{"formula": "Ca3MgTi4O12", "sg": "Pm", "xc": "MACE-MPA-0 (machine-learned potential)", "bulk modulus [GPa]": 137}
{"formula": "BaSiF6", "sg": "Fm-3m", "case": "(110) surface, 15.1 Å film", "xc": "DFT-LDA", "ionization potential [eV]": 7.59}
{"formula": "GaAlBP3", "sg": "P3m1", "case": "neutral P vacancy (site 1 of 6), 48-atom cell", "xc": "HSE06 hybrid DFT", "calculated widest gap near the Fermi level [eV]": 0.256, "calculated gap between filled and empty levels [eV]": 0.256, "net spin moment of the cell [μB]": 1, "largest spin moment on one atom [μB]": 0.351}
{"formula": "La2RhPtZn4", "sg": "Amm2", "case": "neutral La vacancy (13-fold site), 32 atoms per supercell, pure elements as reference", "xc": "vdW-DF2", "remark": "doubtful: it includes the strain energy of another functional's geometry", "formation energy [eV]": 1.46}
{"formula": "Zr5Sb3", "sg": "P63/mcm", "xc": "r2SCAN meta-GGA", "lattice constant a [Å]": 8.486, "lattice constant c [Å]": 5.786, "observed": "a = 8.405, c = 5.764 Å (hexagonal Mn5Si3-type, powder XRD Rietveld refinement)"}
{"formula": "Sc4InBiN2", "sg": "P-6m2", "xc": "DFT (PBEsol)", "density of states within about 0.4 eV of the Fermi level [states/eV per atom]": 0.480}
{"formula": "ordered Cd0.5Hg0.5Se0.25Te0.75", "sg": "Amm2", "case": "S incorporated on the Te sublattice (site 2 of 2), 1 out of 12", "xc": "HSE06 hybrid DFT", "calculated widest gap near the Fermi level [eV]": 0.540, "calculated gap between filled and empty levels [eV]": 0.540}
{"formula": "La2RhCo3As4", "sg": "C222", "case": "Bi incorporated on the As sublattice (site 1 of 3), 1 out of 12", "xc": "DFT (PBEsol)", "density of states within about 0.4 eV of the Fermi level [states/eV per atom]": 0.652, "spin polarisation near the Fermi level [%]": 3.53, "net spin moment of the cell [μB]": 2.606, "largest spin moment on one atom [μB]": 0.805}
{"formula": "ordered GaP0.4As0.4Sb0.2", "sg": "C2", "xc": "HISS", "calculated band gap [eV]": 2.08}
{"formula": "PbTl2OsO6", "sg": "R-3", "case": "Zn incorporated on the Tl sublattice, 1 out of 6", "xc": "MACE-MPA-0 (machine-learned potential)", "substitution energy [eV]": -0.53}
{"formula": "Ti3TaNb3C7", "sg": "R3m", "xc": "DFT (PBEsol)", "density of states within about 0.4 eV of the Fermi level [states/eV per atom]": 0.302, "shear modulus (Hill average) [GPa]": 216.5, "Young's modulus (Hill average) [GPa]": 523.2, "elastic constant C11 [GPa]": 584.8, "elastic constant C12 [GPa]": 142.8, "elastic constant C13 [GPa]": 173.3}
{"formula": "Al5NAs4", "sg": "Cm", "xc": "r2SCAN meta-GGA", "formation energy [eV per atom]": -0.66}